DFT results

crystal & symmetry & method & result & measured \\
\hline
NaTl-type NaIn & - & DFT-PBE & density 4.41 g/cm3; decomposition energy ΔE$_d$ (compound minus competing phases) -19 meV/atom; cohesive energy 1.85 eV atom⁻¹; total DOS at the Fermi energy 0.28 per eV per atom & density 4.7 g/cm³ (B32) \\
orthorhombic K$_2$Cu$_3$FeS$_4$ & C222 & DFT-r2SCAN & largest atomic magnetic moment 3.40 Bohr magnetons; volume magnetization μ$_{0M}$ 0.00 T; lowest energy among non-FM spin configurations, referenced to FM -34 meV per magnetic atom & K2Cu3FeS4 (tetragonal ThCr2Si2 type, I4/mmm): ordered moment 3.06 μB (for Fe, 1.7 K, neutron powder diffraction) \\
orthorhombic Ag$_2$PdCl$_4$ & Cmce & r2SCAN+rVV10 & net magnetization 0.00 μB/atom & - \\
orthorhombic Ti$_4$Be$_3$Si$_3$ & Amm2 & DFT-r2SCAN & mean atomic volume 13.0 A^3/atom & - \\
cubic GdAu$_2$Sn & Fm-3m & DFT-r2SCAN & heat of formation -0.68 eV atom⁻¹ & - \\
triclinic Na$_2$Bi$_2$Fe$_3$F$_{17}$ & P-1 & r2SCAN+rVV10 & G 22 GPa; Young's modulus 56 GPa & - \\
cubic KMnF$_3$ & - & r2SCAN+U & ferromagnetic stabilization energy at fixed geometry -33.3 meV per magnetic atom; change in ferromagnetic stabilization energy per 1% increase in volume 1.76 meV per magnetic atom; FM/AFM ratio of local magnetic moment magnitudes 1.01; volume expansion with ferromagnetically aligned spins relative to antiferromagnetically aligned spins 0.54 %; proportion of the energy gain from antiparallel spin ordering removed by expanding the cell volume by 1% 5.3 %; E(FM) − E(AFM) with both orders on one fixed structure 33 meV per magnetic atom & - \\
orthorhombic Al$_2$O$_2$BrCl & Amm2 & DFT-HSE06 & theoretical direct band gap 5.76 eV & - \\
BeO & Pnnm & DFT-r2SCAN & K$_0$ 220 GPa & BeO (P63mc): bulk modulus 240 GPa \\
monoclinic LiNiCoF$_5$ & C2/c & a study of an altermagnet's splitting in HSE06 (with r2SCAN+U's k-mesh correction) & average altermagnetic splitting ⟨ΔE⟩ from HSE06 0.020 eV & - \\
Np2SnO2 & I4/mmm & DFT-PBE & largest atomic magnetic moment 2.99 Bohr magnetons; volume magnetization μ$_{0M}$ 0.85 T; Fermi-level spin polarization magnitude 90 %; lowest energy among non-FM spin configurations, referenced to FM 2 meV per magnetic atom & - \\
tetragonal Fe$_2$ClF$_5$ & I4$_1$md & r2SCAN+U & largest altermagnetic splitting between spin-up and spin-down bands 0.40 eV; avg. altermagnetic splitting ΔE$_{avg}$ 0.035 eV; E(lowest non-altermagnetic order) − E(lowest altermagnetic order) 16.4 meV per magnetic atom & - \\